compound & space group & case & functional & remark & result & expt. \\
\hline
RaAcPt2 & P21/m & - & r2SCAN & - & ρ_calc 11.74 g/cm3; ΔE vs. competing phases 13 meV/atom; E_coh 5.09 eV/atom; DOS(E_F) 0.44 per eV per atom & - \\
RbIClF & Cm & - & r2SCAN+rVV10 & - & ρ_calc 3.52 g/cm3; ΔE vs. competing phases 53 meV/atom; E_coh 2.76 eV/atom & - \\
IrLi2Si3 & P63/mmc & - & symmetry alone (an inversion centre) & - & Fermi-surface-averaged spin splitting in r²SCAN 0.000 meV & - \\
ZnMgCs2Cl6 & Fm-3m & - & HSE06 & - & mean atomic volume 26.0 Å^3/atom & - \\
PdSbTe & P213 & - & r2SCAN+rVV10, for the best-conducting or the mean polarisation & above a zero of ε1 at 0.97 eV that is too damped to count & ħω_p of the lowest plasmon (most conductive polarisation or polarisation average) 17.62 eV & - \\
Mo2BC & Cmcm & - & r2SCAN & - & reflectance at a wavelength of 58.4 nm from time-dependent density functional theory 34.8 %; reflectance at a wavelength of 30.4 nm from time-dependent density functional theory 2.22 %; TD-DFT optical penetration depth δ_p at λ = 58.4 nm 5.4 nm; TD-DFT optical penetration depth δ_p at λ = 30.4 nm 8.2 nm & - \\
Cu6GeWS8 & F-43m & - & r2SCAN & - & mean atomic volume 18.9 Å^3/atom & Cu6GeWS8 (P63mc): volume = 18.98 Å³/atom (diffraction) \\
1T-PdSe2 & P-3m1 & - & r2SCAN+rVV10 & - & computed VBM–CBM gap 0.00 eV & PdSe2 (Pbca): band gap = 0.4 eV (thermal gap) \\
ZrCdF6 & Fm-3m & - & HSE06 & - & computed minimum direct band gap 8.60 eV & - \\
CuSeS & Pca21 & - & r2SCAN & - & mean atomic volume 17.7 Å^3/atom & - \\
GaCuSr & P63/mmc & - & r2SCAN & - & ρ_calc 5.11 g/cm3; ΔE vs. competing phases 78 meV/atom; E_coh 3.12 eV/atom; DOS(E_F) 0.86 per eV per atom & - \\
Bi2BaSb2O9 & I4/mmm & - & r2SCAN & - & net magnetic moment μ 0.00 μ_B/atom & - \\
In5KS8 & C2/m & - & r2SCAN & - & ρ_calc 4.30 g/cm3; ΔE vs. competing phases -2 meV/atom; E_coh 3.49 eV/atom & - \\
CrBaS2Br & P4/mmm & - & r2SCAN+rVV10 & - & net magnetic moment μ 0.00 μ_B/atom & - \\
RbCdVSe4 & I-4 & - & r2SCAN+rVV10 & - & formation energy from the elements -0.88 eV/atom & - \\
CuZr2Sb3 & P-4m2 & compare: mixture & RPBE & - & RPBE band gap 0.00 eV & - \\
Mo2LaKO6 & Fm-3m & - & r2SCAN & - & transport spin polarization (negative if minority spins dominate) 0.0 %; ω_p,min over all directions 3.35 eV; maximum plasma frequency over all directions 3.35 eV; ρ_0λ 20.8 10⁻¹⁶ Ω m²; resistivity–mean free path product along the most favorable axis 20.8 10⁻¹⁶ Ω m²; resistivity scaling figure of merit ρ_0 × λ (worst axis) 20.8 10⁻¹⁶ Ω m² & - \\
rock-salt CoO & Fm-3m & - & HSE06 & - & computed VBM–CBM gap 3.52 eV & - \\
Li3ZrP2 & P-3m1 & - & PBEsol & - & ρ_calc 3.46 g/cm3; DOS(E_F) 0.32 per eV per atom & - \\
PdK2As2 & Cmcm & - & HSE06 with spin-orbit coupling & - & ΔE_g (smallest vertical gap minus band gap, HSE06 with SOC) 0.09 eV; HSE06 band gap reduction due to spin-orbit coupling 0.01 eV & - \\
Ir2SrGeSi & I4mm & - & r2SCAN & - & formation energy from the elements -0.85 eV/atom & - \\
RhZr & Cmcm & - & r2SCAN & - & mean atomic volume 18.1 Å^3/atom & RhZr (Pm-3m): volume = 17.24 Å³/atom (diffraction) \\
PdBaH4 & Immm & - & r2SCAN+rVV10 & - & net magnetic moment μ 0.00 μ_B/atom & - \\
NbMoO5Cl & Cm & - & r2SCAN+rVV10 & - & mean atomic volume 14.6 Å^3/atom & - \\
Hf2GeTe2 & R-3m & - & PBEsol & - & phonon contribution to the resistivity at T = 300 K along the best-conducting axis 16.21 uOhm cm; maximum-to-minimum directional resistivity ratio 3.06; Ziman resistivity ρ_e-ph at T = 77 K 3.68 uOhm cm; temperature coefficient of the phonon-limited resistivity at 300 K 0.356 % per K; τ_Drude(300 K) 15.6 fs; ħω_p (PBEsol) 3.88 eV & - \\
InNaH4 & Cmcm & - & G0W0 from r2SCAN (with r2SCAN's spin-orbit coupling added) & - & computed minimum direct band gap (G0W0+SOC) 7.02 eV; computed minimum direct gap minus fundamental gap from G0W0 with spin-orbit coupling 0.31 eV & - \\
Cs2BrCl5 & R-3m & - & HSE06, on the structure from r2SCAN+rVV10 & - & HSE06 electronic dielectric constant 3.29 & - \\
K2Na3InO4 & Pnnm & temperature: 300 & Boltzmann equation in r2SCAN & - & mode-averaged phonon linewidth normalized by frequency at 300 K with the r2SCAN meta-GGA 8.7 % & - \\
AcSiH & Cmcm & - & r2SCAN & - & mean atomic volume 20.4 Å^3/atom & - \\
NaB3O5 & I-42d & - & r2SCAN+rVV10 & - & total (electronic + ionic) dielectric constant 4.2 & - \\
ZnBe2I4Cl2 & Ibam & - & r2SCAN+rVV10 & - & maximum eigenvalue of the hole effective-mass tensor 22.97 m₀; vertical energy spacing from the valence band edge to the next band below 0.13 eV; minimum interband spacing to the next-higher band over near-edge electron states 0.47 eV; smallest energy separation to the next band among states near the valence band maximum 0.00 eV; energy of the lowest opposite-spin conduction state above the conduction band minimum 0.00 eV; magnitude of the exchange splitting of the valence band edge 0.00 eV & - \\
Pd2CaI6 & C2/m & - & r2SCAN+rVV10 & - & mean atomic volume 35.5 Å^3/atom & - \\